rhombohedral Mn2HgGeO6 (R3) by PET-OMat-S (machine-learned potential) (remark: without LO-TO splitting) => top optical phonon 591 cm⁻¹
trigonal TaW3S2Se4Te2 (P3m1), P3m1 chemical order, 8% hetero-pairs by r2SCAN+D3(BJ) => volume 21 Å³ per atom
Ni2O3 (Ia-3) by r2SCAN meta-GGA => lowest optical phonon at the zone centre (negative if imaginary) 148.8 cm⁻¹
PtSSe (P3m1), at 6 GPa by optB88-vdW => calculated band gap 0.0 eV
tetragonal CoCr8 (I4/mmm) by MEAM (force field) => shear modulus (Hill average) 103.8 GPa, Young's modulus (Hill average) 262.9 GPa, elastic constant C11 294.6 GPa, elastic constant C12 128.8 GPa, elastic constant C13 124.7 GPa, elastic constant C33 346.0 GPa
RuAl2 (Cmcm) by GGA-PBEsol => energy of formation -0.6 eV per atom
trigonal Pb3Co2 (P-3m1) by r2SCAN meta-GGA => density of states within about 0.2 eV of the Fermi level 0.710 states/eV per atom, spin polarisation near the Fermi level -30.87 %, largest spin moment on one atom 1.501 μB
rhombohedral MnMg2Br6 (R-3) by r2SCAN+rVV10 => energy of formation -1.8 eV per atom
monoclinic Zr2Hf2Se7Te (Cm), ε_[001] = +1%, uniaxial by HSE12s => calculated smallest direct gap 0.370 eV
AgAu5Cu (Imm2) by GGA-PBEsol => lattice constant a 2.875 Å, lattice constant b 3.908 Å, lattice constant c 20.23 Å, density 16.90 g/cm³, mean distance to the nearest neighbour 2.784 Å
rhombohedral ordered In0.5Ga0.5N (R3m), applied [11-20]–[1-100] shear of +3.6% by r2SCAN meta-GGA => calculated smallest direct gap 0.426 eV [experimental value: In0.5Ga0.5N (alloy, wurtzite, P63mc): band gap 1.75 eV (film, 295 K, optical absorption)]
triclinic AlGaMgSe2TeS (P1), P1 chemical order, 50% hetero-pairs by PET-MAD-S 1.6 (machine-learned potential) => energy relative to the P1 order with 100% unlike pairs 7.567 meV/atom
tetragonal Co8Ru4W2MoNb (I4mm), under an applied pressure of 7.5 GPa by r2SCAN meta-GGA => volume 12 Å³ per atom
tetragonal HgZnCuBS4 (I-4) by PET-OMAD-S (machine-learned potential) => energy of formation -0.5 eV per atom
trigonal Mo2VSi3C6 (P3m1) by HSE06 hybrid DFT => calculated band gap 0.0 eV
post-perovskite MgGeO3, under an applied pressure of 4 GPa by PET-OMAD-S (machine-learned potential) => volume 9 Å³ per atom [experimental value: MgGeO3 (C2/c) at ambient pressure: volume 10.88 Å³/atom (293 K, diffraction)]
alpha-UH2O4, (100) biaxial strain, ε = +1% by DSH => calculated smallest direct gap 6.046 eV
C2Cl6Zn (P21/c), at 2 GPa by r2SCAN+D3(BJ) => volume 21 Å³ per atom
cubic AlCo2Si (Fm-3m), FM spin arrangement by WC => net moment 0.3 μB per atom
monoclinic ordered Al0.75Ga0.25O (C2), ε_biax = +2% in the (001) plane, all other strains zero by HSE06 hybrid DFT => calculated band gap 3.4 eV
orthorhombic Au2Ta (Immm) by BEEF-vdW => energy of formation 0.0 eV per atom
TiV2Co (Immm) by HSE06 hybrid DFT => calculated band gap 0.0 eV
In (I4/mmm), +2% uniaxial strain along [001] by AM05 => reflectance at 589 nm 88.37 %, refractive index at 589 nm 1.129, extinction coefficient at 589 nm 5.857, refractive index at 193 nm 0.122, extinction coefficient at 193 nm 1.746 [experimental value: unstrained In (I4/mmm): refractive index 1.39 (at 700 nm)]
cubic Zn3PdBa (Pm-3m) by SG4 => density of states within about 0.2 eV of the Fermi level 0.554 states/eV per atom, shear modulus (Hill average) 24.24 GPa, Young's modulus (Hill average) 64.31 GPa, elastic constant C11 156.4 GPa, elastic constant C12 14.33 GPa, elastic constant C44 9.42 GPa
hexagonal GaNiV4C2 (P-6m2) by SevenNet-0 (machine-learned potential) => volume 12 Å³ per atom
tetragonal Mo2PbCaO8 (I-4) by SCAN => hole mass (harmonic mean over directions) 1.896 m_e, median energy of the optical transitions 7.255 eV
triclinic C17H22B10 (P-1), under an applied pressure of 1.5 GPa by HSE06+D3(BJ) => calculated band gap 2.6 eV
trigonal ZnMg2CdS4 (P3m1), P3m1 chemical order, 40% hetero-pairs by SevenNet-l3i5 (machine-learned potential) => volume 23 Å³ per atom
C2H7N3O2 (P-1) by SevenNet-l3i5+D3(BJ) (machine-learned potential) => energy of formation -0.3 eV per atom
rhombohedral GaNaO2 (R-3m) by DD-r2SCANH => calculated smallest direct gap 3.833 eV
USSe (Pnma), +1.5% uniaxial strain along [100], other dimensions held by rVV10 => density of states within about 0.4 eV of the Fermi level 1.399 states/eV per atom, spin polarisation near the Fermi level 97.04 %, largest spin moment on one atom 1.927 μB
trigonal Ti3S2Te4 (P3m1) by HSE06+D3(BJ) (remark: doubtful: it includes the strain energy of another functional's geometry) => energy of formation -1.0 eV per atom